Computed values

DFT-HSE06 gives indium(III) nitride (F-43m, cubic) (+1.6% isotropic strain within the (001) plane) a calculated smallest direct gap of 0.415 eV. Experimentally, unstrained InN (zincblende, F-43m) has a band gap of 0.61 eV (direct). HSE12+SOC gives MgCu2SiS2Te2 (Fmm2, orthorhombic) a vt (polycrystal) of 2.387 km/s and an elastic Debye temperature θD of 279.2 K. DFT-r2SCAN gives BaRh2Cu (R-3m) an electronic density of states near the Fermi level (within about 0.2 eV) of 0.942 states/eV per atom, an average vF of 1.966 10⁵ m/s, a Drude plasma energy ħω_p averaged over directions of 2.762 eV, an ab-plane unscreened plasma frequency of 3.353 eV, a direction-averaged ρλ of 18.41 10⁻¹⁶ Ω m² and a resistivity–mean free path product in the basal plane of 12.44 10⁻¹⁶ Ω m². DFT-PBEsol predicts that wurtzite gallium(III) phosphide (+3% equibiaxial strain in (11-20), other strain components zero) has a calculated E_gap of 1.14 eV. Experimentally, GaP (P63mc) has a band gap of 2.19 eV (nanostructure, film, 10 K, photoluminescence excitation). DFT-r2SCAN gives ordered Rb0.5Li0.5Br (R-3m, rhombohedral) a low-frequency dielectric constant of 17.6. PET-OMat-S+D3(BJ) (machine-learned potential) predicts that arsenic selenide (C2/m, monoclinic) (-3% [100] uniaxial strain) has a ΔE vs. the undeformed cell of 3.063 meV/atom and a σ (uniaxial, tension positive) of -1.498 GPa. PET-OMAD-S (machine-learned potential) gives ZnAuLa2Si2 (P-6m2, hexagonal) a Voigt–Reuss–Hill shear modulus of 43.61 GPa, an E_VRH of 111.6 GPa, a stiffness matrix element C11 of 164.5 GPa, a stiffness matrix element C12 of 66.99 GPa, a stiffness matrix element C13 of 59.11 GPa and a stiffness matrix element C33 of 93.82 GPa. DFT-PBEsol predicts that Fe6Co4MnNi (C2/m) has a mass density of 8.592 g/cm3, a mean distance to the closest neighbouring atom of 2.423 Å, a length of lattice vector a of 7.919 Å, a b lattice parameter of 5.615 Å, a c of 6.273 Å and a conventional unit-cell parameter β of 108.5 °. DFT-PBEsol predicts that ordered Ga0.5Al0.5As (C2/m, monoclinic) has a lowest zone-center optical phonon frequency (negative if imaginary) of 50.19 cm^-1, a directionally averaged lattice thermal conductivity κL at 300 K of 22.86 W/(m·K) and a κl,avg (300 K, no isotope scattering) of 23.12 W/(m·K). In experiments on Ga0.5Al0.5As (alloy, F-43m), the thermal conductivity is 11 W/(m K) (alloy). SevenNet-l3i5 (machine-learned potential) gives Nb5TaN6 (R32, rhombohedral) a lowest zone-center optical phonon frequency (negative if imaginary) of 152.4 cm^-1. MACE-MPA-0 (machine-learned potential) predicts that Sc3Se2S2 (C2/m, monoclinic) (+3% equibiaxial strain in (001), other strain components zero) has a lowest zone-center optical phonon frequency (negative if imaginary) of 80.36 cm^-1. DFT-PBEsol predicts that Rh2Zn2InScO8 (C2/m, monoclinic) has a bulk elastic modulus of 171 GPa. DFT-HSE06 predicts that Ba3AsBr3 (Pm-3m, cubic) (lattice parameters set to Sr3AsBr3 values) has a calculated E_gap of 1.11 eV. DFT-PBEsol predicts that AuLaO3 (R-3c, rhombohedral) has a lowest zone-center optical phonon frequency (negative if imaginary) of -155.9 cm^-1. r2SCAN+SOC predicts that CsSbSTe (R3m, rhombohedral) has an orientationally averaged effective hole mass (harmonic average) of 0.574 m_0. DFT-r2SCAN gives PbRaLi2Se4 (I-42m, tetragonal) a volume of 29.0 Å3/atom. DFT-PBEsol predicts that BiCu3S2Te2 (Cmm2, orthorhombic) has a formation energy of 0.05 eV per atom. DFT-PBEsol gives Ti3VC2Si2 (Pmm2, orthorhombic) a volume of 12.9 Å3/atom. DFT-HSE06 gives AgPdYMg (F-43m, cubic) a calculated E_gap of 0.00 eV. DFT-r2SCAN predicts that InTi3B4 (Pmmm, orthorhombic) has an electronic density of states near the Fermi level (within about 0.2 eV) of 0.384 states/eV per atom. DFT-HSE06 gives BeCN2 (I-4m2, tetragonal) (+1.5% isotropic strain within the (001) plane) a calculated E_gap of 5.09 eV. r2SCAN+D3(BJ) gives ordered KAuSe1.5S0.5 (Amm2, orthorhombic) (remark: doubtful: it includes the strain energy of another functional's geometry) an enthalpy of mixing ΔH_mix from the P4/mbm end members KAuSe2 and KAuS2 of 3.627 meV/atom. DFT-r2SCAN predicts that Cr4Ti4C3N (I4mm, tetragonal) (remark: without LO-TO splitting) has a maximum zone-center phonon frequency (no LO-TO splitting) of 678 cm^-1. DFT (LDA) predicts that SnPd3Mg2 (P-3m1, trigonal) has a formation energy of -0.72 eV per atom.